DFT results

[r2SCAN+rVV10] simple cubic polonium: cell volume per atom = 36.4 Å³ per atom [experimental value: volume 37.43 Å³/atom (283 K, diffraction)]
[r2SCAN+rVV10] rhombohedral LiSbTeO6 in R3, (10-10) surface plane: semi-local DFT ionization potential (IP) = 7.96 eV, electron affinity χ from a semilocal functional = 5.99 eV
[PBE] cubic CuBe2 in Fd-3m, (311) surface plane: γ_surf = 2.27 J m⁻²
[r2SCAN] tetragonal NaYF4 (sodium yttrium fluoride) in P4/mmm: cell volume per atom = 13.0 Å³ per atom
[r2SCAN] orthorhombic Nb3Os2CuSn3 in Imm2: cell volume per atom = 19.6 Å³ per atom
[r2SCAN+rVV10] Ga2CrO6 in P-31m: calculated electronic band gap = 0.35 eV
[r2SCAN] LiBe4AlN4 in P21/m: calculated direct gap E_g^dir = 3.95 eV
[r2SCAN] Y2CrO6 in I-42m: calculated electronic band gap = 2.62 eV
[r2SCAN] Pd9B in Cm (remark: the magnetic order is undecided): maximum local magnetic moment = 0.25 Bohr magnetons, saturation magnetization = 0.09 T, magnitude of the spin polarisation P at the Fermi energy = 52 %, E(lowest non-FM order) − E(FM) = 3 meV per magnetic atom
[r2SCAN+rVV10] orthorhombic LaRh3Si2 in Imma, (101) surface plane: γ_surf = 1.96 J m⁻²
[our DFT code (r2SCAN)] AlN with 4% GaN, doped with 10^16.1 cm⁻³ Mg, grown at 1100 °C with anion share 1 and 10^0 bar of hydrogen (remark: hydrogen from H2 or its compound with the anion, whichever gives it the lower chemical potential): Fermi level at 300 K = 0.277 eV, acceptor level E_A = 0.305 eV
[r2SCAN] RaPtP in P213, (210) surface: workfunction = 2.59 eV
[our DFT code (PBE, 216 sites) and PyCCE] NV⁻ in diamond at (+0.5, +0.5, 0)% strain, 0.55% ¹³C: nuclear spin memories per defect = 0.194, Ramsey dephasing time = 3.59 µs, spin-echo decoherence time T2 = 1.79 ms
[HSE06] orthorhombic Ag2S (silver sulfide) in Cmcm: calculated direct gap E_g^dir = 2.11 eV [experimental value: Ag2S (P21/c): band gap 0.92 eV]
[r2SCAN] MgAu2 in I4/mmm, (110) surface: workfunction = 4.37 eV
[r2SCAN+rVV10] monoclinic Hg2CdZnS4 in Pm: magnetization M = 0.00 μB per atom
[r2SCAN] nitratine (sodium nitrate) in R-3c: calculated electronic band gap = 3.63 eV
[HSE06] monoclinic BaSn(PO4)2 in C2/m: calculated direct gap E_g^dir = 6.10 eV [experimental value: optical gap 3.65 eV (UV absorption edge, UV-Vis absorption)]
[r2SCAN] tetragonal NiCu2Zn in P4/mmm: cell volume per atom = 11.5 Å³ per atom [experimental value: volume 12.01 Å³/atom (diffraction)]
[r2SCAN+rVV10] BaGeH in Cmcm: magnetization M = 0.00 μB per atom
[HSE (33% exact exchange)] Na-doped CuAlS2 (10^18.8 cm⁻³) grown at 700 °C with an anion share of 1 and a Cu share of 0.5: acceptor level E_A = 0.215 eV
[VASP (PBE)] 30 nm Ge layer doped with 2×10²⁰ cm⁻³ P on a substrate doped with 1×10¹⁷ cm⁻³ Ga after annealing at 550 °C for 10000 s: activated dopant concentration at the surface = 3.21 10¹⁹ cm⁻³
[r2SCAN] ReAl6H in Cmcm, no spin: crystallographic density D_x = 5.08 g/cc, E_coh = 4.06 eV per atom, DOS(E_F) = 0.253 per eV per atom
[r2SCAN+rVV10] Li2Hf4Tc3 in I4/mmm, (001) surface: workfunction = 3.01 eV